DFT results

Cr2SiO4 (Fddd)
functional: MS2
volume: 10.8 Å³ per atom
experimental value: volume 10.89 Å³/atom (diffraction)

layered monoclinic GeS2
functional: r2SCAN0
theoretical band gap: 4.51 eV
experimental value: GeS2 (amorphous): optical gap 3.07 eV (298 K, Tauc gap)